Simulation summary

At the DFT-r2SCAN level, NaKSeS (P3m1, trigonal) shows a V/N of 29.0 Å³ per atom.
According to HSE03, TiWGe₂Si₂ (F222, orthorhombic) has a V/N of 14.5 Å³ per atom.
At the AM05 level, alpha-titanium (+1.2% biaxial strain in the (10-10) plane) shows a V/N of 16.9 Å³ per atom. Measurements on unstrained Ti (P63/mmc) find a volume of 17.64 Å³/atom (diffraction).
According to DFT-PBEsol, YSc₂In₂N₅ (Imm2, orthorhombic) has a V/N of 12.4 Å³ per atom.
At the PET-MAD-S 1.6 (machine-learned potential) level, Mg2GeO4 (Fd-3m) shows a V/N of 10.0 Å³ per atom. Experimentally, it has a volume of 10.01 Å³/atom (diffraction).
According to MACE-MPA-0+D3(BJ) (machine-learned potential), CsPbGaCl₆ (P312, trigonal) has a V/N of 35.0 Å³ per atom.
At the CHGNet 0.3.0 (machine-learned potential) level, TaMo5 (P2/m) (+1% uniaxial strain along [100]) shows a V/N of 16.3 Å³ per atom.
At the DFT-PBEsol level, Al₃As₂Sb (Imm2, orthorhombic) (+1.5% biaxial strain in the (010) plane) shows a V/N of 25.4 Å³ per atom.
At the HISS level, VNi₅ (Cmmm, orthorhombic) shows a V/N of 10.5 Å³ per atom.
At the optPBE-vdW level, Mg₂BeHgZn₂Te₆ (C2, monoclinic) shows a V/N of 31.2 Å³ per atom.
According to DFT-PBEsol, Ti₄C₃ (Cmmm, orthorhombic) has a V/N of 11.2 Å³ per atom.
At the HSE06+D3 level, InSiS3 (P-31m) (-1% biaxial strain in the (0001) plane) shows a V/N of 21.9 Å³ per atom.
At the r²SCAN+rVV10 level, Li₂InGaSe₂Te₂ (C2, monoclinic) shows a V/N of 27.5 Å³ per atom.
At the DFT-r2SCAN level, BaTiNb₂O₈ (P-3m1, trigonal) (+1.5% uniaxial strain along [11-20]) shows a V/N of 17.0 Å³ per atom.
According to DFT-r2SCAN, La₄N₂S₂Se (C2/m, monoclinic) has a V/N of 26.0 Å³ per atom.
At the DFT-r2SCAN level, MnP (manganese phosphide) (Cmcm, orthorhombic) shows a V/N of 11.3 Å³ per atom. As measured, MnP (Pnma) has a volume of 12.34 Å³/atom (diffraction).